First-principles data

- InGa2AlO6 in R-3, +1.5% biaxial strain in the (0001) plane, other dimensions held: DD-RSH-CAM calculated minimum direct energy gap 5.740 eV
- tetragonal AgIn$_2$AsS$_2$ in I$\bar{4}$m2, at 1 GPa: GW (G0W0 from HSE06) calculated minimum direct energy gap 0.966 eV
- rhombohedral ordered Mg$_{0.5}$Hg$_{0.5}$O in R$\bar{3}$m: r²SCANh calculated minimum direct energy gap 3.531 eV
- ScGaIn2S6 in Pm, on the lattice of ScGaBi2S6: v2-sregTM calculated minimum direct energy gap 1.876 eV
- trigonal ordered Mg$_{0.5}$Zn$_{0.5}$O in P3m1, +3% uniaxial strain along [0001]: WC calculated minimum direct energy gap 1.642 eV [expt.: Mg0.5Zn0.5O (alloy, P63mc): band gap = 4.5 eV (film)]
- triclinic Na$_2$HgBr$_2$I$_2$ in P1: HSE03+SOC calculated minimum direct energy gap 3.033 eV, harmonic mean of the directional hole effective masses 1.231 m_0
- cubic Cs$_2$NaInH$_6$ in Fm$\bar{3}$m, at 4.5 GPa: HSE calculated minimum direct energy gap 3.006 eV
- CsIrO2 in P-3m1: r²SCAN+D3(BJ)-ATM calculated minimum direct energy gap 2.083 eV
- orthorhombic SnPbSeTe in Pmn2$_1$: PBEsol0 calculated minimum direct energy gap 1.447 eV
- CsAlSeS in Ama2, +0.5% uniaxial strain along [001]: r²SCAN50 calculated minimum direct energy gap 6.431 eV, E(ε) − E(0) 0.031 meV atom⁻¹, uniaxial stress σ (positive in tension) 0.057 GPa
- monoclinic BaSrCdTeO$_6$ in Cm: HSE calculated minimum direct energy gap 3.296 eV
- orthorhombic ZnAs in Pbca, -2.4% uniaxial strain along [010], other dimensions held: HSE12s calculated minimum direct energy gap 1.482 eV
- orthorhombic LuSBr in Pmmn: HISS calculated minimum direct energy gap 4.308 eV
- HfSi2O6 in Cm, on the lattice of HfTi2O6: MVS calculated minimum direct energy gap 3.249 eV
- Sr4CaS5 in I4/mmm: HSE calculated minimum direct energy gap 3.498 eV
- rhombohedral Ca$_2$NF in R$\bar{3}$m: DD-r²SCANH calculated minimum direct energy gap 4.010 eV
- rhombohedral NaBiTi$_2$O$_6$ in R3, on the lattice of NaBiHf2O6: HSE calculated minimum direct energy gap 4.416 eV [expt.: unstrained Na0.5Bi0.5TiO3 (alloy, R3c): optical gap = 3.03 eV (ceramic, direct-gap Tauc extrapolation, UV-visible Tauc plot)]
- tetragonal RbAgPo in P4/nmm: M06-SX calculated minimum direct energy gap 0.738 eV
- tetragonal BaZrN$_2$ in P4/nmm, at 8 GPa: rSCAN calculated minimum direct energy gap 1.368 eV [expt.: BaZrN2 (P4/nmm) at ambient pressure: smallest direct gap = 1.99 eV (298 K, diffuse reflectance)]
- orthorhombic Hf$_2$ZrTiO$_8$ in Cmm2: HSEsol calculated minimum direct energy gap 4.367 eV
- CuAg3Si2Se6 in P1: HSE calculated minimum direct energy gap 1.770 eV
- monoclinic Al$_2$Se$_3$ in Cc, +1% biaxial strain in the (001) plane: GGA-PBEsol calculated minimum direct energy gap 1.836 eV [expt.: unstrained Al2Se3 (α, monoclinic, Cc): band gap = 3.1 eV]
- rock-salt MgSe in Fm-3m, +5.4% shear strain between [110] and [001]: evGW@r²SCAN calculated minimum direct energy gap 4.176 eV [expt.: unstrained MgSe (zinc blende, F-43m): band gap = 4.05 eV (300 K)]
- HgZn2CdSSe3 in Cm, +0.75% biaxial strain in the (001) plane: r²SCAN calculated minimum direct energy gap 0.794 eV
- cubic Ta$_3$NbCo$_4$Ge$_4$ in P$\bar{4}$3m, +0.5% uniaxial strain along [110]: HSE calculated minimum direct energy gap 1.992 eV, E(ε) − E(0) 0.351 meV atom⁻¹, uniaxial stress σ (positive in tension) 1.500 GPa
- orthorhombic Li$_2$SiS$_3$ in Cmc2$_1$, at 6 GPa: DSH calculated minimum direct energy gap 5.245 eV
- Ba2In2O5 in C2/m: DD-RSH-CAM calculated minimum direct energy gap 4.518 eV [expt.: Ba2In2O5 (Ima2): optical gap = 2.94 eV (at an unstated temperature, by diffuse reflectance spectroscopy, on a polycrystal)]
- trigonal KScS$_2$ in P$\bar{3}$m1: LC-ωPBE calculated minimum direct energy gap 8.402 eV
- trigonal Hf$_2$N$_2$Se in P$\bar{3}$m1: TASK calculated minimum direct energy gap 2.689 eV
- chalcopyrite ZnSiP$_2$ in I$\bar{4}$2d, at 5 GPa: PBE0 calculated minimum direct energy gap 2.539 eV [expt.: ZnSiP2 (I-42d) at ambient pressure: smallest direct gap = 2.96 eV (298 K)]
- tetragonal ordered In$_{0.5}$Al$_{0.5}$P in P$\bar{4}$m2, at 1.5 GPa: r²SCAN+D3(BJ) calculated minimum direct energy gap 1.725 eV [expt.: In0.5Al0.5P (alloy, F-43m): smallest direct gap = 2.61 eV (film, 6e+17 carriers per cm³, p-type cladding layer in laser structure, photoreflectance)]
- orthorhombic CsLiCu$_2$Br$_4$ in I222: r²SCAN calculated minimum direct energy gap 3.066 eV